Calculated properties

Ga$_2$Al$_2$P$_3$As (space group Amm2), ε_[010] = -2.4%, uniaxial by PBEsol+D3 => V/N 21 A^3/atom
CaMg$_2$Sb$_2$ (space group P$\bar{3}$m1), ε = +1% along [11$\bar{2}$0], all other strain components zero by PET-OMAD-S+D3(BJ) (machine-learned potential) => strain energy E$_s$ 0.704 meV atom⁻¹, uniaxial tensile stress (negative in compression) 0.855 GPa
Pb3CdSeTe3 (space group Pmmm) by DFT-PBEsol => formation energy -0.4 eV atom⁻¹
B1 neodymium monosulfide, ε_[001] = +2.4%, uniaxial by PBEsol+U (remark: doubtful: the cell isn't fully relaxed) => V/N 23 A^3/atom [expt.: unstrained NdS (Fm-3m): volume = 23.33 Å³/atom (diffraction)]
Fe$_6$GaSn (space group P$\bar{6}$m2) by SevenNet-l3i5 (machine-learned potential) => formation energy -0.1 eV atom⁻¹
MgZnSiO$_4$ (space group C2/m), ε_[010] = -2%, uniaxial by DFT-PBE (remark: doubtful) => hole effective mass (harmonic mean over directions) 2.990 m_0
α-cadmium indium selenide, under biaxial strain of -0.5% in the (001) plane by DFT-PBEsol => V/N 28 A^3/atom
YSc4N5 (space group R-3m) by DFT-PBEsol => lattice parameter along the a axis 3.219 Å, c-axis lattice parameter 39.42 Å, theoretical density 4.771 g cm⁻³, average nearest-neighbor distance ⟨d$_{NN}$⟩ 2.267 Å
Sr$_2$TiSnO$_6$ (space group P4/mmm) by DFT-PBEsol => lattice parameter along the a axis 3.985 Å, c-axis lattice parameter 7.939 Å, theoretical density 5.767 g cm⁻³, average nearest-neighbor distance ⟨d$_{NN}$⟩ 2.124 Å
Mg$_3$ZrHf$_2$O$_9$ (space group P4/mmm) by DFT-r2SCAN => hole effective mass (harmonic mean over directions) 1.699 m_0
AlBN$_2$ (space group P3m1) by rSCAN => electron effective mass 0.93 m_0
InSe, sheet by DFT-r2SCAN => ionization potential (IP) 6.2 eV
ordered W$_{0.5}$Mo$_{0.5}$Pt (space group Pm), ε = +4.5% along [001], all other strain components zero by DFT-PBE => DOS near E$_F$ (about ±0.2 eV) 0.816 states/eV per atom
tetragonal zirconium(IV) oxide, under biaxial strain of -1.2% in the (001) plane by CHGNet 0.3.0 (machine-learned potential) => V/N 12 A^3/atom [expt.: unstrained ZrO2 (P42/nmc): volume = 11.16 Å³/atom (diffraction)]
Pb2ZrTiO6 (space group R3m), +0.5% biaxial strain in the (0001) plane by HSE03 => calculated energy band gap 3.9 eV
ordered Mg$_{0.5}$Zn$_{0.5}$O (space group P$\bar{3}$m1), ε_[11$\bar{2}$0] = -2.4%, uniaxial by DFT-r2SCAN => V/N 9 A^3/atom
HfNb2VC4 (space group R3m), +0.5% biaxial strain in the (0001) plane by rev-vdW-DF2 => DOS near E$_F$ (about ±0.2 eV) 0.423 states/eV per atom, strain energy E$_s$ 1.028 meV atom⁻¹, direction-averaged in-plane stress σ$_{ip}$ (positive for tension) 2.795 GPa
Ti3HfCN3 (space group R3m), +2% biaxial strain in the (0001) plane by PET-OMat-S (machine-learned potential) => V/N 11 A^3/atom
LiMoSO (space group R3m) by DFT-PBEsol => formation energy -1.4 eV atom⁻¹
HfNb$_3$N$_4$ (space group R$\bar{3}$m) by PET-MAD-S 1.6 (machine-learned potential) => VRH shear modulus G 89.70 GPa, VRH Young's modulus 239.9 GPa, elastic stiffness constant C$_{11}$ 365.1 GPa, elastic stiffness constant C$_{12}$ 153.9 GPa, elastic stiffness constant C$_{13}$ 216.6 GPa, elastic stiffness constant C$_{33}$ 311.7 GPa
MgZn$_2$HgSe$_4$ (space group Pmm2), under biaxial strain of +1% in the (001) plane by HSE06@PBE => calculated lowest direct band-gap energy E$_{dir}$ 1.530 eV
BiSbS$_3$, nanosheet, uniaxial ΔL/L$_0$ = -1.5% along the in-plane direction orthogonal to a shortest lattice vector by DFT-PBEsol (remark: doubtful) => ionization potential (IP) 6.0 eV
stishovite (silicon(IV) oxide) (space group P4$_2$/mnm), ε = -3.6% along [110], all other strain components zero by DFT (LDA) => strain energy E$_s$ 23.00 meV atom⁻¹, uniaxial tensile stress (negative in compression) -28.30 GPa
ordered Cd$_{0.5}$Zn$_{0.5}$Se (space group P3m1), under biaxial strain of +1% in the (0001) plane by GW (G0W0@PBE) => calculated energy band gap 1.6 eV [expt.: unstrained Cd0.5Zn0.5Se (alloy, F-43m): band gap = 2.1 eV (experimental value quoted from Adachi's 2009 compilation)]
CsBi$_2$ (space group Fd$\bar{3}$m) by DFT-PBEsol => V/N 37 A^3/atom
wurtzite AlN (space group P63mc), +2.4% shear strain between [0001] and [11-20] by DFT-r2SCAN => calculated energy band gap 4.9 eV [expt.: unstrained AlN (2H, P63mc): band gap = 6.2 eV (300 K)]
theta-aluminum(III) oxide by DFT-PBE => electron effective mass 0.38 m_0
BaSnO$_2$S (space group P4mm) by DFT-PBE => theoretical density 5.145 g cm⁻³, average nearest-neighbor distance ⟨d$_{NN}$⟩ 2.303 Å, lattice parameter along the a axis 4.039 Å, c-axis lattice parameter 6.334 Å, average distance from the Sn site to its 3 nearest neighbors 2.137 Å
K$_2$HgAs (space group P6$_3$/mmc), under biaxial strain of +2% in the (10$\bar{1}$0) plane by DFT-PBEsol => calculated energy band gap 0.0 eV
SrZrO$_3$ (strontium zirconium trioxide) (space group P4mm) by DFT-r2SCAN => calculated lowest direct band-gap energy E$_{dir}$ 4.228 eV
Al2NP (space group R3m) by SevenNet-0 (machine-learned potential) => lowest zone-centre optic mode frequency (negative when imaginary) 153.3 cm-1
FeCl$_2$ (iron dichloride) (space group R$\bar{3}$m) by rev-vdW-DF2 => V/N 20 A^3/atom [expt.: volume = 21.91 Å³/atom (diffraction)]